Calculated properties

Q: What does r2SCAN+SOC give for a (100)-oriented beta-BaZn2P2 surface (d_slab = 5.9 Å)?
A: The ionization potential is 3.85 eV.
Experimentally, BaZn2P2 (I4/mmm) has an ionisation energy of 4.9 eV (powder, photoelectron yield spectroscopy).

Q: What does PBE+D3(BJ) give for a 2D form of W2S3Te in Pmn21 (1L) (remark: doubtful)?
A: The ionization potential is 4.82 eV.